Calculated properties

ilmenite TiNiO3 in #148 by PBE0 (remark: not the ground state) -> theoretical maximum bandgap in the neighbourhood of the Fermi energy 4.691 eV, theoretical occupied-unoccupied gap 4.691 eV, largest on-site spin moment 1.734 μ_B [experiment: ordered moment = 2.25 μB (ilmenite, for Ni)]
Al3Ga3PSb5 in #25, As(Sb) defect (site 4 of 5), substitution level 1/10 by hybrid DFT (HSE06) -> theoretical maximum bandgap in the neighbourhood of the Fermi energy 1.073 eV, theoretical occupied-unoccupied gap 1.073 eV
Fe2BiScO6 in #38 by hybrid DFT (HSE06) (remark: not the ground state) -> theoretical maximum bandgap in the neighbourhood of the Fermi energy 2.643 eV, theoretical occupied-unoccupied gap 2.643 eV, largest on-site spin moment 3.958 μ_B
Ba2Bi2Se5 in P-3m1 by LC-ωPBE -> theoretical maximum bandgap in the neighbourhood of the Fermi energy 5.135 eV, theoretical occupied-unoccupied gap 5.135 eV
cubic VCsF3, neutral Va(V) defect, calculated in a cell of 40 atoms by DFT (r2SCAN) (remark: doubtful: the run may have ended in a false, metastable or unconverged electronic or spin state) -> theoretical maximum bandgap in the neighbourhood of the Fermi energy 2.265 eV, theoretical occupied-unoccupied gap 0.000 eV
CoCs2S2F in #164, K(Cs) defect, substitution level 1/8 by hybrid DFT (HSE06) -> theoretical maximum bandgap in the neighbourhood of the Fermi energy 2.088 eV, theoretical occupied-unoccupied gap 2.088 eV
ZrO2 in #29 by DD-r2SCANH -> theoretical maximum bandgap in the neighbourhood of the Fermi energy 6.215 eV, theoretical occupied-unoccupied gap 6.215 eV [experiment: ZrO2 (monoclinic, P21/c): band gap = 5.83 eV (direct)]
hexagonal Y2O3 in #164 by r2SCAN+D3(BJ) -> theoretical maximum bandgap in the neighbourhood of the Fermi energy 4.707 eV, theoretical occupied-unoccupied gap 4.707 eV [experiment: Y2O3 (Ia-3): band gap = 5.6 eV (approximate)]
CuPS3 in #136 by HSE12 -> theoretical maximum bandgap in the neighbourhood of the Fermi energy 2.730 eV, theoretical occupied-unoccupied gap 2.730 eV [experiment: band gap = 2.2 eV (298 K, UV-vis diffuse reflectance)]
ordered In0.25Ga0.5Al0.25As in #121, Sb(As) defect, substitution level 1/16 by MGGAC -> theoretical maximum bandgap in the neighbourhood of the Fermi energy 1.729 eV, theoretical occupied-unoccupied gap 1.729 eV
LaY3O6 in R3, neutral Y vacancy (site 3 of 3), 70-atom cell by HISS -> theoretical maximum bandgap in the neighbourhood of the Fermi energy 3.349 eV, theoretical occupied-unoccupied gap 2.888 eV, total magnetic moment per cell 3 μ_B, largest on-site spin moment 0.782 μ_B
SrGeOSe2 in P212121, Ca substituting for Sr, 1 in 8 by DD-r2SCANH -> theoretical maximum bandgap in the neighbourhood of the Fermi energy 4.309 eV, theoretical occupied-unoccupied gap 4.309 eV [experiment: undoped SrGeOSe2 (orthorhombic, P212121): band gap = 3.16 eV]